pyrargyrite Ag3SbS3: calculated and measured properties

### Formation energy
| source | value | notes |
|---|---|---|
| DFT-HSE06 | -0.216 eV/atom | calculated |
| DFT-r2SCAN | -0.209 eV/atom | calculated |
| r2SCAN+rVV10 | -0.132 eV/atom | calculated |
| PET-OMAD-S (machine-learned potential) | -0.127 eV/atom | calculated |
| DFT-PBE | -0.144 eV/atom | calculated |
| DFT-PBEsol | -0.136 eV/atom | calculated |
| measured | -141 kJ/mol, or -0.209 eV/atom | formation enthalpy, 298 K, EMF |
| measured | -141 kJ/mol, or -0.2088 eV/atom | formation enthalpy, powder, 298 K, EMF with solid electrolyte |

### C12
| source | value | notes |
|---|---|---|
| DFT-r2SCAN | 26.3 GPa | calculated |
| measured | 26.3 GPa | pyrargyrite, single crystal |

### Highest zone-center phonon (calculated without LO-TO splitting)
| source | value | notes |
|---|---|---|
| DFT-r2SCAN | 334.8 cm⁻¹ | calculated |
| DFT-PBEsol | 325.1 cm⁻¹ | calculated |
| DFT-PBE | 323.4 cm⁻¹ | calculated |
| measured | 322 cm⁻¹ | powder, 77 K, infrared absorption |

### C13
| source | value | notes |
|---|---|---|
| DFT-r2SCAN | 26.3 GPa | calculated |
| measured | 28 GPa | pyrargyrite, single crystal |

### Lattice constant c
| source | value | notes |
|---|---|---|
| DFT-PBE | 9.613 Å | calculated |
| DFT-r2SCAN | 9.285 Å | calculated |
| DFT-HSE06 | 9.547 Å | calculated |
| measured | 8.73 Å | pyrargyrite |
| measured | 8.718 Å | pyrargyrite, 299 K, X-ray diffraction |
| measured | 8.719 Å | - |
| measured | 8.76 Å | - |

### C11
| source | value | notes |
|---|---|---|
| DFT-r2SCAN | 44.9 GPa | calculated |
| measured | 52.7 GPa | pyrargyrite, single crystal |